Calculated properties

| compound | space group | system | experiment | method | remark | result |
|---|---|---|---|---|---|---|
| Al1 Bi2 O6 Sc1 | R3 | -0.75% biaxial strain in the (0001) plane | - | N12-SX | - | calculated direct band gap 4.323 eV |
| O4 Sb1 Sc1 | Cmmm | on the lattice of ScBiO4 | - | DSH | - | calculated direct band gap 3.740 eV |
| Ca6 O8 Sn1 | Fm-3m | at 4.5 GPa | - | TPSSh | - | calculated direct band gap 4.611 eV |
| Al1 Hg2 Li1 Se4 | I-4 | +3% biaxial strain in the (110) plane, other dimensions held | - | rSCAN | - | calculated direct band gap 1.148 eV |
| Ba2ZnWO6 | Fm-3m | +1.2% biaxial strain in the (110) plane | - | HSE06 | - | calculated direct band gap 4.592 eV; ΔE vs. the undeformed cell 3.072 meV atom⁻¹; mean biaxial stress (tension positive) 3.009 GPa |
| Bi4 Ge1 Te7 | P-3m1 | - | band gap 0.21 eV (powder, temperature dependence of resistivity in the intrinsic region) | evGW0@PBEsol | - | calculated direct band gap 0.769 eV |
| Mg1 Pb2 S5 Sn2 | Imm2 | on the lattice of MgPb2Sn2Se5 | - | M06-SX | doubtful: the cells may differ in a second way, such as a distortion that only some of them made, so their differences needn't come from the stated change | calculated direct band gap 1.345 eV |
| F6 Sr1 Te1 | C2/m | - | - | HSE06 | - | calculated direct band gap 5.681 eV; polycrystalline shear modulus in the Voigt-Reuss-Hill approximation 15.63 GPa; Young's modulus (Voigt–Reuss–Hill average) 39.25 GPa; isotropic Poisson ratio (VRH) 0.256; aggregate compressional wave velocity V_P 3.972 km s⁻¹; isotropic aggregate V_S 2.276 km s⁻¹ |
| Ag1 Al1 Br6 Rb2 | Fm-3m | on the lattice of Rb2AgAlCl6 | - | HSE06 | - | calculated direct band gap 2.379 eV |
| Sn3Te2I2 | C2/m | - | - | r2SCAN+rVV10 | - | calculated direct band gap 0.782 eV |
| Cd2 Hg3 S3 Se2 | Imm2 | +2.4% biaxial strain in the (001) plane, other dimensions held | - | HSE12s | - | calculated direct band gap 0.761 eV; ΔE vs. the undeformed cell 11.14 meV atom⁻¹; mean biaxial stress (tension positive) 2.615 GPa |
| Pb5 S2 Se3 | I4/mmm | - | - | r2SCAN50 | - | calculated direct band gap 2.501 eV |
| Mg1 Se2 Te1 Zn2 | Imm2 | - | - | r2SCAN0 | - | calculated direct band gap 3.197 eV |
| Be1 Se3 Zn2 | P3m1 | - | - | optB86b-vdW | - | calculated direct band gap 1.764 eV |
| Na3H2F | Immm | at 1.5 GPa | - | PBEsol | - | calculated direct band gap 4.908 eV |
| Li3PO4 | I-42m | - | Li3PO4 (Pnma): optical gap 8.37 eV (single crystal, 78 K, optical absorption edge at K = 100 cm-1) | TASK | - | calculated direct band gap 9.473 eV |
| Mg3 S2 Se1 Te3 Zn3 | Cm | +1% uniaxial strain along [010] | - | HSE06 | - | calculated direct band gap 2.497 eV |
| ScBiO3 | Cc | +3% biaxial strain in the (100) plane | - | optB88-vdW | - | calculated direct band gap 3.036 eV |
| Br1 I1 O1 Sr2 | Ima2 | +1.5% biaxial strain in the (100) plane, other dimensions held | - | HSE06 | - | calculated direct band gap 4.614 eV; ΔE vs. the undeformed cell 1.955 meV atom⁻¹; mean biaxial stress (tension positive) 0.655 GPa |
| Cd3 Pb2 S3 Te2 | R3m | - | - | HSE06 | - | calculated direct band gap 0.653 eV; hole effective mass (harmonic mean over directions) 0.342 m₀ |
| Nb1 O6 Pb2 Sc1 | P4/mmm | - | Nb1 O6 Pb2 Sc1 (alloy, Pm-3m): band gap 3.2 eV (optical absorption edge) | r2SCAN+rVV10 | - | calculated direct band gap 1.753 eV |
| Al2 Se4 Zn1 | I-42m | - | Al2 Se4 Zn1 (I-4): band gap 3.52 eV (13 K, optical energy gap) | r²SCAN | - | calculated direct band gap 2.688 eV |
| Ge2 Hf1 O8 Zr1 | I-4m2 | -0.8% biaxial strain in the (100) plane | - | DD-r2SCANH | - | calculated direct band gap 7.576 eV |
| Ba5AsP7 | Cm | on the lattice of Ca5AsP7 | - | mTASK | - | calculated direct band gap 1.349 eV |
| Al3B2As5 | Imm2 | +3% biaxial strain in the (100) plane, other dimensions held | - | HSE06 | - | calculated direct band gap 1.503 eV; ΔE vs. the undeformed cell 25.04 meV atom⁻¹; mean biaxial stress (tension positive) 6.642 GPa |
| SrSc2O4 | Ama2 | -0.5% biaxial strain in the (010) plane | - | HSE06 | - | calculated direct band gap 5.030 eV |
| GaAl3Sb4 | Cm | - | - | DD-RSH-CAM | - | calculated direct band gap 0.984 eV |
| Ag2 S4 Sn1 Zn1 | I-42m | - | - | GLLB-SC | - | calculated direct band gap 1.294 eV |
| Sc2 Se3 | P-3m1 | - | Sc2 Se3 (Fddd): band gap 2.13 eV | r2SCANh | - | calculated direct band gap 2.783 eV |
| Mg6 Se1 Te5 | R3 | +3% biaxial strain in the (10-10) plane | - | PBE0 | - | calculated direct band gap 3.451 eV; ΔE vs. the undeformed cell 11.02 meV atom⁻¹; mean biaxial stress (tension positive) 1.840 GPa |
| As4 Os1 Ru1 | P2/m | - | - | HSE06 | - | calculated direct band gap 1.613 eV |
| Ca2 I6 In1 K1 | R3 | - | - | r²SCAN | - | calculated direct band gap 3.511 eV |